Computed values

compound, symmetry, case, functional, remark, result, lab value
Ba2VN3, Cmcm, "neutral N vacancy (5-fold site), 36-atom cell", r2SCAN-L, "doubtful: the moment doesn't fit the electron count, so bands are partly filled on this k-mesh", computed widest gap near the Fermi level 0.644 eV; computed gap between filled and empty levels 0.000 eV, -
Rb2Ag2HfS4, #21, "Sb_{Hf}, 1/4 substitution", HSE06, -, computed widest gap near the Fermi level 0.950 eV; computed gap between filled and empty levels 0.950 eV; net spin moment of the cell 1 μB; largest spin moment on one atom 0.159 μB, -
yttrium fluoroselenide, #129, "Cl_{F}, 1/16 substitution", r2SCAN, -, computed widest gap near the Fermi level 1.458 eV; computed gap between filled and empty levels 1.458 eV, -
orthorhombic silicon disulfide, -, "Rh_{Si}, dopant: Rh, 25%", DD-PBE0, doubtful, computed widest gap near the Fermi level 1.957 eV, -
zinc-blende AlAs, F-43m, "Pb substituting for Al, 1 in 27", HSE06, "doubtful: the k-mesh, or the interpolation on it, may be too coarse", computed widest gap near the Fermi level 0.888 eV; net spin moment of the cell 1 μB; largest spin moment on one atom 0.120 μB, undoped AlAs (F-43m): band gap 2.16 eV
In3AlP3As, Pmm2, -, MS0, -, computed widest gap near the Fermi level 1.207 eV; computed gap between filled and empty levels 1.207 eV, -
3R delafossite YCuO2, -, "Hf_{Cu}, 1/7 substitution", HSE06, -, computed widest gap near the Fermi level 1.166 eV; computed gap between filled and empty levels 1.166 eV; net spin moment of the cell 1 μB; largest spin moment on one atom 0.210 μB, undoped YCuO2 (phase not stated): optical gap 3.5 eV
zinc metasilicate, #72, -, DSH, -, computed widest gap near the Fermi level 8.074 eV; computed gap between filled and empty levels 8.074 eV, -
MgY2HfO6, #14, "N_{O} (site 3 of 3), 1/24 substitution", r2SCAN0, doubtful, computed widest gap near the Fermi level 3.924 eV, -
GaAl3As2P2, Pm, -, LAK, -, computed widest gap near the Fermi level 2.158 eV; computed gap between filled and empty levels 2.158 eV, -
Cd3Zn4S3Te4, #160, -, CAM-B3LYP, -, computed widest gap near the Fermi level 3.156 eV; computed gap between filled and empty levels 3.156 eV, -
IGZO, #160, -, PBE0, -, computed widest gap near the Fermi level 3.757 eV; computed gap between filled and empty levels 3.757 eV, "InGaZnO4 (R-3m): band gap 3.27 eV (powder, optical gap)"
Ba4N2FBr, R-3m, -, RS-DDH, -, computed widest gap near the Fermi level 2.355 eV; computed gap between filled and empty levels 2.355 eV, -
Ba3Ti2SnO9, #164, "neutral V_{O} (next to 1 Sn and 1 Ti), periodic cell with 30 atoms", PBEsol, -, computed widest gap near the Fermi level 1.562 eV; computed gap between filled and empty levels 1.562 eV, -
zinc aluminate spinel, -, "Ru_{Al}, 1/8 substitution", DD-r2SCANH, -, computed widest gap near the Fermi level 4.276 eV; computed gap between filled and empty levels 4.276 eV; net spin moment of the cell 1 μB; largest spin moment on one atom 0.891 μB, -
Hf3ZrO8, #38, "neutral V_{O} (site 5 of 6), periodic cell with 24 atoms", evGW0@r2SCAN, doubtful, computed widest gap near the Fermi level 2.928 eV, -